First-principles data

## thenardite (disodium sulfate), (010) slab, 11.9 Å film
HSE06@PBE results
calculated smallest direct gap: 6.365 eV

## C3 Ga3 Sc1 in P6̄m2, No. 187, (112̄0) slab, 8.6 Å film
DFT (LDA) results
calculated smallest direct gap: 0.312 eV

## In2Ga3P5 in Imm2, (100) surface, 4.0 Å film
DFT (PBE) results
calculated smallest direct gap: 1.855 eV
observed: Ga0.6In0.4P (alloy, F-43m): optical gap = 1.85 eV (continuous film 3-3.5 nm thick on GaP(111), made by In ion implantation and annealing, optical absorption edge extrapolation)

## ordered Ga₀.₅Al₀.₅N in Cm, No. 8, (010) slab, 7.9 Å film
PBE0@PBE results
calculated smallest direct gap: 4.079 eV

## ordered CdS₀.₅Se₀.₅ in Pmc2₁, No. 26, (010) slab, 14.6 Å film
PBEsol+D3(BJ) results
calculated smallest direct gap: 1.218 eV

## xenotime-type lutetium(III) phosphate, (110) slab, 4.8 Å film
HSE06@PBE results
calculated smallest direct gap: 6.103 eV
observed: bulk LuPO4 (I41/amd): optical gap = 8.6 eV (host exciton creation energy)

## ordered Zr₀.₅Ti₀.₅O₂ in P2/c, No. 13, (001) slab, 7.7 Å film
HSEsol results
calculated smallest direct gap: 3.986 eV
observed: bulk Zr0.5Ti0.5O2 (alloy, Pbcn): band gap = 3.65 eV (diffuse reflectance at room temperature)

## Hf1 S6 Zr2 in P3̄m1, No. 164, (112̄0) slab, 4.7 Å film
DFT (PBE) results
remark: doubtful: the gap is so narrow that the bands may be crossed or inverted
calculated smallest direct gap: 0.596 eV

## wurtzite zinc telluride, (101̄0) slab, 3.8 Å film
HSE06@PBE results
calculated smallest direct gap: 2.945 eV
observed: ZnTe (P63mc): band gap = 2.3 eV (nanostructure, micro-photoluminescence of single nanowires at room temperature)

## alpha-plumbous oxide in P4/nmm, No. 129
DFT (LDA) results
calculated smallest direct gap: 2.130 eV
observed: smallest direct gap = 2.84 eV (300 K, optical absorption)

## Bi1 Sb3 Se3 Te3 in Cm, No. 8, 2D form, 1 layer
PBE0@PBE results
calculated smallest direct gap: 1.919 eV

## Na2Te in Pnma, (010) surface, 9.6 Å film
PBE0@PBE results
calculated smallest direct gap: 3.023 eV

## Cs1 F6 Rb1 Sn1 in P3m1, No. 156
hybrid DFT (HSE06) results
calculated smallest direct gap: 7.821 eV

## Hf2 S6 Ti1 in C2/m, No. 12
hybrid DFT (HSE06) results
calculated smallest direct gap: 1.402 eV

## zinc monoxide, (101̄0) slab, 5.7 Å film
DFT (LDA) results
calculated smallest direct gap: 1.287 eV
observed: bulk ZnO (wurtzite, P63mc): band gap = 3.2 eV

## gallium monosulfide in R3̄m, No. 166
DFT (PBEsol) results
calculated smallest direct gap: 1.306 eV
observed: GaS (3-layer polytype, R-3m): band gap = 2.55 eV (film, room-temperature photoluminescence)

## Cd1 Mg2 O4 Zn1 in P3m1, No. 156, (112̄0) slab, 8.2 Å film
PBE0@PBE results
calculated smallest direct gap: 3.894 eV

## As1 B2 Sb1 in P3m1, No. 156
DFT (PBE) results
calculated smallest direct gap: 1.008 eV

## Mg3P2 in P-3m1, (11-20) surface, 12.4 Å film
DFT (PBE) results
calculated smallest direct gap: 0.960 eV
observed: bulk Mg3P2 (Ia-3): band gap = 1.6 eV (approximate value)

## vacancy-ordered double perovskite Rb2SnBr6 in Fm-3m, (111) surface, 6.1 Å film
DFT (r2SCAN) results
calculated smallest direct gap: 2.193 eV

## lithium zinc nitride in F4̄3m, No. 216
PBE+D3(BJ) results
calculated smallest direct gap: 0.705 eV
observed: band gap = 1.91 eV (at an unstated temperature)

## orthorhombic zinc silicon nitride in Pna2₁, No. 33, (100) slab, 10.6 Å film
DFT (PBE) results
calculated smallest direct gap: 1.979 eV

## ordered W₀.₂₅Mo₀.₇₅O₃ in Amm2, No. 38, 2D form, 1 layer
DFT (PBE) results
remark: doubtful: the gap is so narrow that the bands may be crossed or inverted
calculated smallest direct gap: 0.930 eV

## Ga3As2Sb in Imm2, (010) surface, 18.5 Å film
GLLB-SC results
calculated smallest direct gap: 0.949 eV

## KNaTe in Pnma, (001) surface, 14.1 Å film
PBE0@PBE results
calculated smallest direct gap: 3.193 eV

## ordered GaP₀.₈Sb₀.₂ in Imm2, No. 44, (100) slab, 4.0 Å film
HSE06@PBE results
calculated smallest direct gap: 2.365 eV

## Be4 Mg2 N1 P3 in Cm, No. 8, (010) slab, 3.5 Å film
HSE06@PBE results
calculated smallest direct gap: 3.258 eV

## hafnium(IV) silicate in I4₁/amd, No. 141, (110) slab, 9.3 Å film
DFT (PBEsol) results
calculated smallest direct gap: 4.507 eV

## O2 Pb1 Sn1 in Imma, No. 74, 2D form, 1 layer
PBE0@PBE results
calculated smallest direct gap: 4.233 eV

## hafnium germanate in I4₁/a, No. 88, (001) slab, 10.6 Å film
DFT (PBE) results
calculated smallest direct gap: 3.673 eV

## S2 Se1 Zn3 in Imm2, No. 44, (100) slab, 9.6 Å film
HSE06@PBE results
calculated smallest direct gap: 3.357 eV

## Li2NbBiO6 in R-3, (11-20) surface, 5.2 Å film
HSE06@PBE results
calculated smallest direct gap: 2.729 eV